First-principles data

formula & space group & system & expt. & theory & remark & result \\
\hline
α-titanium & P6$_{3}$/mmc & +1% [1$\bar{1}$00] uniaxial strain & unstrained Ti (P63/mmc): volume 17.66 Å³/atom (diffraction) & PBE & - & volume 17 Å^3/atom \\
MnFe$_{2}$Ni$_{9}$ & P$\bar{3}$m1 & (0001) biaxial strain, ε = -1.5% & - & MEAM (force field) & - & energy difference ΔE with respect to the unstrained lattice 5.902 meV/atom; mean in-plane stress (negative in compression) -5.823 GPa \\
rock-salt AgF & Fm-3m & -0.5% biaxial strain in the (110) plane & - & MACE-MPA-0 (machine-learned potential) & - & energy difference ΔE with respect to the unstrained lattice -0.001 meV/atom; mean in-plane stress (negative in compression) 0.002 GPa \\
Mg$_{3}$SiGe$_{2}$N$_{6}$ & P31c & - & - & PBE+D3(BJ) & - & CBM effective mass 0.19 m₀ \\
osmium sesquisilicide & Pbcn & - & - & r²SCAN & - & directionally averaged hole effective mass (harmonic mean) 0.264 m₀ \\
MnCoFe$_{2}$ & C2/m & under +3.38% shear between [100] and [010] & - & PET-OMat-S (machine-learned potential) & - & energy difference ΔE with respect to the unstrained lattice 2.156 meV/atom; shear stress 1.837 GPa \\
PtPdNi$_{2}$ & I$\bar{4}$m2 & - & - & PET-OMat-S (machine-learned potential) & - & min. optical phonon freq. at Γ (imag. as negative) 140.3 cm⁻¹ \\
ordered Sc$_{0.5}$Al$_{0.5}$N & Cm & +1.5% [001] uniaxial strain & - & PBE & doubtful & directionally averaged hole effective mass (harmonic mean) 2.357 m₀ \\
ordered MoS$_{0.5}$Se$_{1.5}$ & - & nanosheet, uniaxial Δa/a$_{0}$ = +1.5%, with a the shortest lattice vector & - & PBEsol & - & transverse in-plane strain ε$_{trans}$ -0.338 % \\
InGa$_{2}$As$_{3}$ & C222 & - & - & PBEsol & - & energy difference ΔE with respect to the I$\bar{4}$m2 ordered configuration -0.685 meV/atom \\
germanium & - & - & shear modulus 52 GPa (300 K), Young's modulus 131.6 GPa (isotropic aggregate from single-crystal elastic data), C11 126 GPa (diamond, 300 K), C12 48.8 GPa (diamond structure, elastic wave velocity), C44 67.1 GPa (at room temperature, by ultrasonic waves, on a single crystal), Poisson's ratio 0.207 (isotropic average of measured elastic constants) & GFN1-xTB (tight binding) & - & modulus of rigidity (Hill average) 32.60 GPa; polycrystalline Young's modulus (Hill) 84.54 GPa; elastic constant C$_{11}$ 103.6 GPa; elastic constant C$_{12}$ 52.20 GPa; elastic constant C$_{44}$ 38.20 GPa; ν$_{VRH}$ 0.297 \\
zirconium carbide & P6$_{3}$/mmc & at 15 GPa & - & PBE & - & density of states at the Fermi level 0.136 states/eV per atom \\
In2GaAlO6 & R3 & - & - & PBE & - & CBM effective mass 0.23 m₀ \\
CdZnMo$_{2}$O$_{8}$ & P2 & +1.6% (100) biaxial strain, out-of-plane dimension fixed & - & PBE & - & CBM effective mass 1.56 m₀ \\
delafossite LuAgO$_{2}$ & R$\bar{3}$m & +0.5% [11$\bar{2}$0] uniaxial strain & - & PBEsol & without LO-TO splitting & highest phonon wavenumber at q = 0 (without LO–TO splitting) 619 cm⁻¹ \\
Zr$_{2}$NbN$_{3}$ & I4/mmm & - & - & PBE & - & volume 12 Å^3/atom \\
zinc-blende gallium nitride & F$\bar{4}$3m & at 6 GPa & GaN (zincblende, F-43m) at ambient pressure: band gap 3.3 eV (0 K, direct) & HSE06@PBE & - & calculated E$_{g}$ (direct) 3.263 eV \\
LiInPb2O6 & Pmm2 & - & - & MACE-MPA-0 (machine-learned potential) & without LO-TO splitting & highest phonon wavenumber at q = 0 (without LO–TO splitting) 600 cm⁻¹ \\
Pb2Si & Imm2 & +0.75% uniaxial strain along [100] & - & MACE-MPA-0 (machine-learned potential) & - & volume 34 Å^3/atom \\
AuLi5Cl6 & R3 & +1.2% uniaxial strain along [0001] & - & PBE & - & CBM effective mass 0.60 m₀ \\
ordered Ge$_{1.5}$Si$_{1.5}$N$_{4}$ & R3 & - & - & r²SCAN & doubtful: it includes the strain energy of another functional's geometry & enthalpy of formation -0.6 eV atom⁻¹ \\
HfVSi$_{4}$ & Amm2 & under +4.5% shear between [100] and [010] & - & PBE & - & mean nearest-neighbor separation 2.488 Å; minimum first-shell distance around Si 2.403 Å; longest Si–neighbour distance in the first coordination sphere 2.986 Å \\
Pb$_{2}$FeNbO$_{6}$ & Fm$\bar{3}$m & at 5 GPa & - & PET-OMat-S (machine-learned potential) & - & volume 12 Å^3/atom \\
D03 Fe$_{3}$Ga & - & AFM stacking of FM (110) layers & Fe3Ga (Fm-3m): ordered moment 2.5 μB (for Fe) & TPSS & - & near-Fermi-level density of states (DOS, window half-width ≈ 0.4 eV) 0.990 states/eV per atom; largest atomic spin magnetic moment 2.209 Bohr magnetons \\